DFT-PBE gives tetragonal indium (space group I4/mmm) ([001]–[100] shear strain: +1.5%) (remark: doubtful: the k-mesh, or the interpolation on it, may be too coarse) a Drude ħω_p (rms average over x, y and z) of 10.08 eV and a direction-averaged resistivity scaling figure of merit (ρ0λ) of 7.504 10⁻¹⁶ Ω m². Measurements on unstrained In (I4/mmm) find a plasma energy of 10.9 eV (unrestricted Drude plus two-Lorentz fit).